Calculated properties

| Crystal | Space group | System | Functional | Result | measured |
|---|---|---|---|---|---|
| tetragonal AgCuHgSiS4 | I-4, tetragonal | - | hybrid DFT (HSE06) | computed minimum direct band gap 1.571 eV | - |
| tetragonal Ba4As2O | I4mm, tetragonal | - | evGW0@r2SCAN | computed minimum direct band gap 1.397 eV | - |
| tetragonal K2CdTiO4 | I-4, tetragonal | +1.12% shear deformation between [001] and [110] | DD-RSH-CAM | computed minimum direct band gap 6.825 eV | - |
| orthorhombic AgInTeS | I2_12_12_1, orthorhombic | -1% uniaxial deformation along [100] | HSE06@PBE | computed minimum direct band gap 1.034 eV | - |
| CdCN2 | I-42d | on the lattice of ZnCN2 | DFT (r2SCAN) | computed minimum direct band gap 2.891 eV | - |
| triclinic C7H5Br2NO2 | P-1, triclinic | +3% uniaxial deformation along [001] | MN12-SX | computed minimum direct band gap 3.841 eV | - |
| NaNbO3 | P4mm | +1.8% shear strain between [001] and [110] | hybrid DFT (HSE06) | computed minimum direct band gap 4.303 eV; strain energy per atom 0.330 meV per atom; shear component of the stress tensor 0.732 GPa | unstrained NaNbO3 (Pbcm): smallest direct gap = 4.45 eV (295 K, spectroscopic ellipsometry) |
| monoclinic ordered Mg0.5Zn0.375Cd0.125Se | C2, monoclinic | +4.5% uniaxial deformation along [001] | AM05 | computed minimum direct band gap 1.795 eV | - |
| C20H8N2S4 | P21 | at 1.5 GPa | optPBE-vdW | computed minimum direct band gap 1.679 eV | - |
| tetragonal PbZn4Se2Te3 | I-4m2, tetragonal | - | DFT (r2SCAN) | computed minimum direct band gap 1.562 eV | - |
| Mg6Te5Se | C2/m | +1.2% shear strain between [001] and [010] | M05 | computed minimum direct band gap 2.050 eV | - |
| rutile tin(IV) oxide | P4_2/mnm, tetragonal | biaxially strained by -3% in the (100) plane | r2SCAN+rVV10 | computed minimum direct band gap 2.247 eV | unstrained SnO2 (tetragonal, P42/mnm): band gap = 3.6 eV |
| rhombohedral InSc2Al4N7 | R3m, rhombohedral | biaxially strained by +1% in the (0001) plane | hybrid DFT (HSE06) | computed minimum direct band gap 2.709 eV | - |
| tetragonal carbon bisulfide | P4_2/mnm, tetragonal | - | r2SCAN+D3(BJ) | computed minimum direct band gap 3.165 eV | - |
| orthorhombic SbNO | I2_12_12_1, orthorhombic | - | hybrid DFT (HSE06) | computed minimum direct band gap 2.957 eV; G_VRH 13.67 GPa; E_Hill 34.70 GPa; polycrystalline Poisson's ratio ν (Hill average) 0.269; v_L (polycrystal) 3.253 km s⁻¹; transverse elastic wave velocity in the polycrystal 1.829 km s⁻¹ | - |
| RaAs2O6 | P-31m | - | DFT (r2SCAN) | computed minimum direct band gap 4.285 eV | - |
| Fr2AsOF5 | I4mm | at 1.5 GPa | hybrid DFT (HSE06) | computed minimum direct band gap 5.343 eV | - |
| triclinic CH7F5N6O2S | P-1, triclinic | at 1 GPa | r2SCAN+D3(BJ) | computed minimum direct band gap 3.848 eV | - |
| C13H10N4O5 | C2 | +3% biaxial strain in the (010) plane, other dimensions held | HSE06+D3 | computed minimum direct band gap 3.149 eV; strain energy per atom 0.910 meV per atom; direction-averaged in-plane stress σ_ip (positive for tension) 0.880 GPa | - |
| tetragonal Sr5Bi2OTe | P4/mmm, tetragonal | at 1.5 GPa | hybrid DFT (HSE06) | computed minimum direct band gap 1.347 eV | - |
| C5H5NO | P41212 | at 6 GPa | HSE06+D3 | computed minimum direct band gap 4.250 eV; hole conductivity effective mass (directional harmonic mean) 2.220 m0 | - |
| CdI2-type silicon(IV) sulfide | - | +2.25% shear deformation between [0001] and [11-20] | r2SCANh | computed minimum direct band gap 2.931 eV | - |
| triclinic C3H5N9 | P-1, triclinic | - | HSE06+D3 | computed minimum direct band gap 4.793 eV | - |
| rhombohedral K2NaYCl6 | R-3, rhombohedral | biaxially strained by +1.5% in the (0001) plane | vdW-DF3-opt2 | computed minimum direct band gap 5.016 eV | - |